tetragonal intermetallic Ni₁₂IrCu₃ (space group P4/mmm) / r²SCAN / average volume per atom 10.9 A^3/atom
monoclinic sodium manganese chloride NaMnCl₄ (space group C2/c) / r2SCAN+U+rVV10 / average volume per atom 23.5 A^3/atom
triclinic C₁₁H₁₅N₃O₅ (space group P1̄) / r2SCAN+rVV10 / average volume per atom 8.7 A^3/atom
wolframite-type magnesium molybdate / r²SCAN / average volume per atom 10.9 A^3/atom; vs experiment: MgMoO4 (C2/m): volume = 13.23 Å³/atom (293 K, diffraction)